Simulation summary

Crystal  Space group  Case  Theory  Remark  Result  observed
Au7Hf2Y(111) slab  P4/mmm  -  DFT (r2SCAN)  -  surface energy σ 1.2 J m⁻²  -
BeNaAsO4(101) slab  I-4  -  DFT (r2SCAN)  -  surface energy σ 0.7 J m⁻²  -
Al4GdNd3O12(121) slab  Pm  -  band alignment (HSE06, as a correction to r²SCAN)  4f levels left out  ΔEc vs cubic SiC (HSE06) 2.14 eV; HSE06 valence band offset (hole barrier) from cubic SiC 1.23 eV; minimum band offset relative to cubic SiC at the most stable surface (HSE06) 1.23 eV  -
NaB13C2(010) slab  Imma  -  DFT (r2SCAN)  may be polar  surface energy σ 2.5 J m⁻²  -
Sb2Si2O7  C2/m  -  G0W0@r²SCAN (with r²SCAN's spin-orbit coupling added)  -  calculated G0W0+SOC direct band gap 4.24 eV; calculated difference between the direct and fundamental band gaps (G0W0+SOC) 0.11 eV  -
wurtzite GeC  P63mc  -  r²SCAN+rVV10  -  E_form 0.3 eV atom⁻¹  -
Ag6GeO8S  I41/amd  -  hybrid DFT (HSE06)  -  E_form -0.8 eV atom⁻¹  -
BeZnMg2Te4  I-42m  -  DFT (r2SCAN)  -  calculated band-gap energy 2.4 eV  -
YZr2V3N3  Pmm2  -  DFT (r2SCAN)  -  E_form -1.3 eV atom⁻¹  -
BeZn3S4(102) slab  I-42m  -  r²SCAN+rVV10  -  ionization potential (IP) 6.4 eV  -
Hf6BiCeSi8O32  I-4  -  hybrid DFT (HSE06)  -  calculated band-gap energy 0.4 eV  -
Al2InN3  Cmc21  point defect C_N  r²SCAN+rVV10, against HSE06's band edges  -  donor transition level below the conduction band minimum 2.69 eV; acceptor level position above Ev 1.65 eV; depth ΔE of the deepest defect level from the closer of Ec and Ev 1.65 eV; acceptor-related photoluminescence band maximum ħω_max 1.34 eV; classical capture barrier height in the configuration coordinate diagram 0.81 eV  -
D019 WIr3  P63/mmc  -  DFT (r2SCAN)  -  average volume per atom 14 Å³ per atom  volume 14.35 Å³/atom (diffraction)
Cu17SiP9  I-4m2  -  DFT (r2SCAN)  -  E_form -0.1 eV atom⁻¹  -
Ru2SrO4(201) slab  P21/m  -  DFT (r2SCAN)  -  surface energy σ 1.1 J m⁻²  -
Si(100) slab  -  -  band alignment in G0W0 (on r²SCAN's bands)  -  E_vac − E_VBM at the G0W0 level 5.80 eV; E_vac − E_CBM (G0W0, most stable face) 4.48 eV  ionisation energy 5.11 eV (single crystal, (100) face, photoelectric yield threshold), electron affinity 3.83 eV ((100) face, angle-resolved UPS)
VS2  R-3m  -  r²SCAN+rVV10  -  modulus of elasticity in shear 11 GPa; Young modulus 28 GPa  -
wurtzite-derived Mg2PN3  -  -  DFT (r2SCAN)  -  theoretical density 3.12 g/cm3; energy relative to competing phases -244 meV/atom; atomisation energy per atom 4.65 eV atom⁻¹  -
ThCeN2  R-3m  -  DFT (r2SCAN)  the magnetic order is undecided  largest atom-resolved magnetic moment 0.66 μB; μ0M 0.14 T; abs(P(EF)) 35 %; FM stabilisation energy against the most favourable competing order 2 meV per magnetic atom  -
Rb2CdZnH2Te2  P21/m  neutral Zn vacancy, Zn-rich  r²SCAN+rVV10  -  defect formation energy 0.5 eV  -
Mg2CuZn3  P4332  (310) surface  DFT (r2SCAN)  -  surface energy σ 1.2 J m⁻²  -
NiCa4O6  R-3c  -  DFT (r2SCAN)  -  calculated band-gap energy 1.8 eV  -
GaFrTe2  I4/mcm  -  r²SCAN+rVV10  -  bulk modulus 21 GPa  -
In(SeH)Se  Pna21  -  r²SCANh  -  E_form -0.4 eV atom⁻¹  -
Fe3Mn5As4  P-42m  -  DFT (r2SCAN)  -  magnetic moment 0.0 Bohr magnetons per atom  -
ilmenite-type PbCaO3  R-3  -  DFT (r2SCAN)  -  theoretical density 6.78 g/cm3; energy relative to competing phases -20 meV/atom; atomisation energy per atom 4.65 eV atom⁻¹  -
CaO2  C2/c  -  DFT (r2SCAN)  -  magnetic moment 0.0 Bohr magnetons per atom  -
Pt4PbTe3  Pm  -  r²SCAN-L  -  E_form -0.3 eV atom⁻¹  -
Al6As4S3  Cmc21  -  hybrid DFT (HSE06)  -  calculated smallest direct band-gap energy Eg,dir 3.18 eV; calculated fundamental gap including spin–orbit effects 2.95 eV  -
PaSiSe  Pnma  -  DFT (r2SCAN)  -  modulus of elasticity in shear 54 GPa; Young modulus 137 GPa  -
Ga4Pt3Cs  R-3m  -  r²SCAN+rVV10  -  theoretical density 9.50 g/cm3; energy relative to competing phases 125 meV/atom; atomisation energy per atom 4.36 eV atom⁻¹; electronic DOS g(EF) 0.38 per eV per atom  -
ZnMgO2  P4/nmm  point defect Cu_Mg  the study of a defect (r²SCAN, against HSE06's band edges)  -  mid-gap defect formation energy in the most favourable chemical-potential limit 0.61 eV  -